According to r²SCAN, B1 CeTe (+1.5% (001) biaxial strain) has a density of states within about 0.2 eV of the Fermi level of 1.599 states/eV per atom, a mean Fermi velocity of 2.373 10⁵ m/s, a spin polarisation near the Fermi level of 65.67 % and a largest spin moment on one atom of 1.087 μB. As measured, unstrained CeTe (Fm-3m) has an ordered moment of 0.3 μB (for Ce).
At the AM05 level, Ta2HfV2C5 [#71] (remark: doubtful: the k-mesh, or the interpolation on it, may be too coarse) shows a density of states within about 0.2 eV of the Fermi level of 0.378 states/eV per atom.
According to rev-vdW-DF2, ZrHfCN [#160] has a density of states within about 0.2 eV of the Fermi level of 0.243 states/eV per atom and a mean Fermi velocity of 8.511 10⁵ m/s.
According to PW91, CuAuCo [#156] (2.5 GPa) has a density of states within about 0.2 eV of the Fermi level of 0.865 states/eV per atom and a largest spin moment on one atom of 1.777 μB.